Computed values

Measurements on CrTe2 (P-3m1) find a saturation moment per atom of 0.7 μB (magnetisation). According to r2SCAN+rVV10, 1T-CrTe2 in P-3m1 has a total magnetic moment per atom of 0.85 Bohr magnetons per atom.

In the lab, Fe3C (Pnma) shows a saturation moment per atom of 1.2 μB (cementite, 291 K, average per Fe atom at 18 C). According to DFT-r2SCAN, cementite (Fe3C) in Pnma has a total magnetic moment per atom of 1.77 Bohr magnetons per atom.

At the revPBE level, pyrite iron disulphide shows a total magnetic moment per atom of 0.00 Bohr magnetons per atom.

At the RPBE level, Sm2Mn3Sb4S12 in C2/m (remark: in its own antiferromagnetic order; 4f moments left out) shows a total magnetic moment per atom of 0.00 Bohr magnetons per atom.

At the HSE06+D3 level, L12 uranium trialuminide (remark: in its own antiferromagnetic order) shows a total magnetic moment per atom of 0.00 Bohr magnetons per atom.

According to DFT-r2SCAN, double perovskite barium nickel tungstate (remark: in its own antiferromagnetic order) has a total magnetic moment per atom of 0.00 Bohr magnetons per atom.

At the HSE06+D3 level, marcasite-type iron diselenide in Pnnm shows a total magnetic moment per atom of 0.00 Bohr magnetons per atom.

At the HSEsol level, Fe2GeO4 in Fd-3m (remark: in its own antiferromagnetic order) shows a total magnetic moment per atom of 0.00 Bohr magnetons per atom.

According to HSEsol, eta-Ti4Ni2O has a total magnetic moment per atom of 0.46 Bohr magnetons per atom.

According to BLYP, Na1 O4 V2 in C2/c has a total magnetic moment per atom of 0.43 Bohr magnetons per atom.

According to vdW-DF-cx, α-NiS in P63/mmc has a total magnetic moment per atom of 0.00 Bohr magnetons per atom.

According to vdW-DF-cx, CsMnBr3 in P63/mmc (remark: in its own antiferromagnetic order) has a total magnetic moment per atom of 0.00 Bohr magnetons per atom.

Measurements on VBO3 (R-3c) find a saturation moment per atom of 0.362 μB (single crystal, static magnetisation). At the r2SCAN0 level, calcite-type vanadium(III) borate in R-3c shows a total magnetic moment per atom of 0.40 Bohr magnetons per atom.

According to DFT-PBEsol, D8m Cr5Si3 has a total magnetic moment per atom of 0.00 Bohr magnetons per atom.

When Co (P63/mmc) is measured, the saturation moment per atom is 1.72 μB (extrapolated to 0 K). According to DFT-PBEsol, hcp cobalt metal has a total magnetic moment per atom of 1.57 Bohr magnetons per atom.

At the vdW-DF2 level, CuSiO3·H2O in R-3 (remark: in its own antiferromagnetic order) shows a total magnetic moment per atom of 0.00 Bohr magnetons per atom.